Crystal  Space group  Case  Method  Remark  Heat of formation [eV atom⁻¹]  expt.
CdZnTe2  P4/mmm  -  DFT (r2SCAN)  -  -0.27  -
ZnHgS2  Cm  -  PBEsol+D3(BJ)  -  -0.57  -
Ta2LiRbO6  R32  -  DFT-PBE  -  -2.55  -
Ag2Cu2Al3  I4mm  -  DFT-PBEsol  -  -0.12  -
NiFeGeSi  P21  -  PET-OMat-S (machine-learned potential)  -  -0.32  -
FePt (iron platinum)  R-3m  -  PET-OMat-S (machine-learned potential)  -  -0.14  FePt (P4/mmm): formation enthalpy -46 kJ/mol (high-temperature direct synthesis calorimetry)
NbScC2  R-3m  -  MACE-MPA-0 (machine-learned potential)  -  -0.64  -
Zn5Mg3O8  P3m1  P3m1 ordered phase, 25% dissimilar pairs  MACE-MPA-0+D3(BJ) (machine-learned potential)  -  -2.05  -
SnHfZr2Te8  P2/m  -  DFT (r2SCAN)  doubtful: it includes the strain energy of another functional's geometry  -0.79  -
Sn3CuAu2  P-3m1  -  SevenNet-l3i5 (machine-learned potential)  -  -0.14  -
SnNbBa2Se6  P4/mmm  -  SevenNet-l3i5 (machine-learned potential)  -  -1.05  -
AlNi2W  Fm-3m  -  PET-OMat-S (machine-learned potential)  -  -0.15  -
Ir3Ni3Cd8  C2/m  -  SevenNet-0 (machine-learned potential)  -  0.14  -
VTaS5  I4mm  -  DFT (r2SCAN)  -  -0.53  -
Ga2Sc3N5  C2/m  -  MACE-MPA-0 (machine-learned potential)  -  -1.16  -
NbVCB  R3m  -  BLYP  doubtful: it includes the strain energy of another functional's geometry  -0.49  -
BAl3As4  Amm2  Imm2 configuration  PET-OMat-S (machine-learned potential)  -  -0.22  -
ThPd2H2  P6/mmm  -  DFT (LDA)  -  -0.64  -
NbRu2PbO6  P4/mmm  -  DFT-PBEsol  -  -0.90  -
Si2N2O  Cmc21  -  RPBE  -  -1.49  formation enthalpy -888 kJ/mol, or -1.84 eV/atom (powder, 298.15 K, Knudsen-cell mass spectrometry)
Al2TaNbO8  Cm  -  MACE-MPA-0+D3(BJ) (machine-learned potential)  -  -3.04  -
WVB4  P-6m2  -  WC  doubtful: it includes the strain energy of another functional's geometry  -0.52  -
Al2PSb  P3m1  -  PET-MAD-S 1.6 (machine-learned potential)  -  -0.39  -
Cu5Ir  C2/m  -  SevenNet-0 (machine-learned potential)  -  0.06  -